Computed values

formula; symmetry; case; functional; remark; result; expt.
K4Cr2O5; C2/c, No. 15; -; PBE+U; -; net magnetization 0.00 μ_B/atom; -
elpasolite Cs2LiLaCl6; Fm-3m; at 3 GPa; PET-OMat-S (machine-learned potential); -; volume 28.3 A^3/atom; -
WMo3; P2/m, No. 10; uniaxial ε_[001] = +2.4%, ε_⊥ = 0; GGA-PBEsol; -; "density of states within about 0.2 eV of the Fermi energy 0.576 states/eV per atom; average Fermi velocity 7.009 10⁵ m/s; uniaxial stress (+ tensile, − compressive) 10.58 GPa"; -
ScSbSe2Te; R3m, No. 160; -; PET-OMat-S+D3(BJ) (machine-learned potential); -; min. optical phonon freq. at Γ (imag. as negative) 53.81 1/cm; -
In2Ga3AlSb6; Cm, No. 8; -; GGA-PBEsol; -; "theoretical density 5.402 g/cm^3; avg. NN distance r_NN 2.679 Å; lattice parameter along the a axis 16.41 Å; lattice parameter b 4.410 Å; unit cell dimension c 10.57 Å; conventional unit cell angle β 105.9 deg"; -
PtGe; P213, No. 198; -; BLYP; -; density of states within about 0.2 eV of the Fermi energy 0.306 states/eV per atom; -
NiO; R-3m, No. 166; uniaxial strain ε = -1.5% along [11-20]; PBE+U; -; net magnetization 0.00 μ_B/atom; -
BCT-ZnO; -; uniaxial strain ε = -2.25% along [100]; PET-OMat-S (machine-learned potential); without LO-TO splitting; ω_max(Γ) 553 1/cm; ZnO (P63mc): highest zone-centre phonon 552 cm⁻¹ (the silent B1 mode, at 10 K, by inelastic neutron scattering, on a single crystal)